Computed values

| Formula | Space group | Case | Method | Remark | Result | experiment |
|---|---|---|---|---|---|---|
| intermetallic Ti6Re5Sn | Immm | - | r2SCAN, for the best-conducting or the mean polarisation | above a zero of ε1 at 0.99 eV that is too damped to count | first plasmon energy Ep (best-conducting or mean polarisation) 15.40 eV | - |
| ErCrTeO6 | P-31c | - | r2SCAN+U | 4f moments left out | maximum atomic magnetic moment μ_max 2.43 μ_B; magnetization 0.00 T; E(lowest non-FM order) − E(FM) -6 meV per magnetic atom | - |
| intermetallic Ti2Sn | P6_3/mmc | - | rev-vdW-DF2 | - | density 6.59 g cm⁻³; energy relative to the most stable decomposition products 7 meV/atom; D(EF) 0.33 per eV per atom | - |
| magnesium gallium tin arsenide (MgGa2SnAs4) | I-42m | gap: HSE06, wavelength: 589, thickness: 500 | r2SCAN with independent particles and HSE06's gap | - | polarization anisotropy of the absorption onset 0.04 eV; α at λ = 589 nm 5.88 per μm; photovoltaic efficiency limit for an absorber thickness of 500 nm 30.2 %; electronic contribution to the relative permittivity at the independent-particle level 10.26 | - |
| ScHBr2 | P6_3/mmc | - | r2SCAN+rVV10 | - | largest principal value of the r2SCAN BTE lattice thermal conductivity tensor at 300 K 15.48 W/(m K) | - |
| SrHf(BO3)2 | R-3 | - | Boltzmann equation in r2SCAN | - | proportion of the phonon thermal conductivity due to interband tunnelling at 300 K in r2SCAN 4.74 %; lattice thermal conductivity anisotropy ratio κ_max/κ_min at 300 K (BTE, r2SCAN) 1.61; lattice thermal conductivity along the least conductive direction at 300 K (BTE, r2SCAN) 3.55 W/(m K); mean fractional phonon linewidth ⟨Γ/ω⟩ at T = 300 K from r²SCAN 2.0 %; directionally averaged lattice thermal conductivity κL at 300 K from the r2SCAN phonon BTE 5.00 W/(m K) | - |
| strontium hafnium oxide (Sr2Hf7O16) | R-3 | - | HSE | - | HSE06 BTE lattice thermal conductivity κL in the best-conducting direction at 300 K 6.30 W/(m K) | - |
| orthorhombic Fe2Mo3O12 | - | - | HSE06, on the structure from r2SCAN+U | - | ε∞ 3.61 | - |
| SmCoGe | Pnma | (201) surface | r²SCAN | - | γ_surf 1.3 J m-2 | - |
| Ca3SnTe4 | R-3m | temperature: 300 | r²SCAN | - | κL,c(300 K) from DFT (r2SCAN) + phonon BTE 1.99 W/(m K) | - |
| Bi2SnTe4 | R-3m | - | HSE06 with spin-orbit coupling | - | signed inversion gap at the HSE06 level (positive if normal, negative if inverted) -0.43 eV | - |
| intermetallic Fe2Co2Al | R-3m | - | r²SCAN | - | maximum atomic magnetic moment μ_max 2.84 μ_B; magnetization 1.71 T; absolute value of the spin polarization at EF 24 %; E(lowest non-FM order) − E(FM) 178 meV per magnetic atom | - |
| Zn2SiO4-III | - | (210) surface plane | r²SCAN | - | ionization energy 7.3 eV | - |
| SrZr2O5 | Pnma | (011) surface | r²SCAN | - | γ_surf 0.9 J m-2 | - |
| zirconium rhodium germanide (ZrRh6Ge4) | P-6m2 | - | r²SCAN | - | magnetic moment per atom 0.0 μB per atom | - |
| aluminum bismuth antimonide (Al2BiSb) | P-4m2 | - | r2SCAN+rVV10 | - | bulk modulus B0 52 GPa | - |
| rhombohedral LaFeO3 | R-3c | - | r2SCAN+U | - | cell volume per atom 12 Å³/atom | LaFeO3 (Pnma): volume 12.11 Å³/atom (diffraction) |
| yttrium gallium oxide (Y3GaO6) | Cmc2_1 | - | r2SCAN+rVV10 | - | min ω_opt(Γ) 94 cm^-1; highest Γ-point phonon frequency including LO–TO splitting 700 cm^-1 | - |
| strontium vanadium oxide (Sr4V4O11) | C2 | - | HSE | - | calculated smallest valence-to-conduction band separation at the same k-point 2.74 eV; calculated band gap including spin-orbit coupling 2.64 eV | - |
| magnesium cadmium selenide (Mg2CdSe3) | Cmc2_1 | - | r²SCAN | - | magnetic moment per atom 0.0 μB per atom | - |
| magnesium cadmium sulfide (Mg5CdS6) | P31m | wavelength: 355, thickness: 2000, diameter: 80, bias: 5, gap: HSE06, bands: semilocal | a photodiode's simulation (drift-diffusion, with HSE06's gap and AMSET on r2SCAN's bands) | for evenly absorbed light, since the calculation absorbs none | photodiode f_3dB 0.84 GHz; saturation photocurrent per unit area 131.4 A/cm² | - |
| Mg2Sn2AsP3 | C2 | - | r2SCAN+rVV10 | - | shear modulus G 28 GPa; Young modulus 73 GPa | - |
| yttrium copper gold antimonide (Y4Cu2AuSb8) | I-42m | - | r2SCAN+rVV10 | - | bulk modulus B0 76 GPa | - |
| Li2ZnSiTe4 | I-42m | - | r²SCAN | - | density 4.43 g cm⁻³; energy relative to the most stable decomposition products 27 meV/atom; atomisation energy per atom 2.90 eV atom⁻¹ | - |